Calculated properties

Task: estimate the DFT (PBEsol) result for HgMgO$_4$Zn$_2$ (Ima2).
Answer: calculated density 6.349 g/cm^3, average nearest-neighbour interatomic distance 1.987 Å, lattice parameter a 6.577 Å, lattice parameter b 7.858 Å, unit-cell edge length c 8.494 Å and Hg-site bond length averaged over the 4 nearest neighbours 2.235 Å

Task: estimate the DFT (r2SCAN) result for antimony (Pm$\bar{3}$m).
Answer: lattice parameter a 3.094 Å, calculated density 6.827 g/cm^3, average nearest-neighbour interatomic distance 3.094 Å and shortest Sb nearest-neighbor distance 3.094 Å
Experiment gives it a = 3.16 Å (diffraction). Experiment gives Sb (alpha (grey), rhombohedral, R-3m) a density of 6.68 g/cm³ (298 K).

Task: estimate the DFT (PBEsol) result for B2 CoTi (remark: doubtful).
Answer: spin polarisation in the vicinity of the Fermi level 18.96 %

Task: estimate the PET-OMat-S (machine-learned potential) result for 21R-SiC (R3m).
Answer: total energy with respect to the P63mc structure -0.14 meV/atom

Task: estimate the WC result for a sheet of MoO$_6$W.
Answer: m$_e$* 0.54 m0

Task: estimate the CHGNet 0.3.0 (machine-learned potential) result for As$_2$BaNi$_2$ (C2/m) (biaxially strained by +2% in the (001) plane).
Answer: cell volume per atom 20.7 Å³/atom

Task: estimate the rev-vdW-DF2 result for N$_2$SrZn$_2$ (P2/m) (under uniaxial strain of -1.6% in the [100] direction).
Answer: cell volume per atom 14.9 Å³/atom

Task: estimate the PET-OMat-S (machine-learned potential) result for MgCdZn2O4 (Pm).
Answer: cell volume per atom 13.4 Å³/atom

Q: What does DFT-LDA give for Co$_2$La$_2$O$_3$Se$_2$ (I4/mmm) (spin polarization neglected) (remark: doubtful: it includes the strain energy of another functional's geometry)?
A: The energy relative to the ferromagnetically initialized state is -182.0 meV per Co atom.

Task: estimate the SCAN result for TiNbCN (R3m).
Answer: D(E) averaged from about 0.2 eV below to about 0.2 eV above E$_F$ 0.337 states/eV per atom and Fermi velocity averaged over the Fermi surface 6.378 10⁵ m/s

Task: estimate the DFT (PBE) result for silicon dioxide (Imma) (biaxially strained by +1.6% in the (100) plane).
Answer: lattice parameter a 5.221 Å, lattice parameter b 9.838 Å, unit-cell edge length c 9.073 Å, calculated density 1.713 g/cm^3, average nearest-neighbour interatomic distance 1.627 Å and minimum first-shell coordination distance d$_{min}$ of O 1.625 Å
Experimentally, unstrained SiO2 (amorphous, fused quartz fiber) has a density of 2.2 g/cm³.

Task: estimate the PET-MAD-S 1.6 (machine-learned potential) result for AlIn$_2$N$_4$Y (I$\bar{4}$2m).
Answer: K$_0$ 141 GPa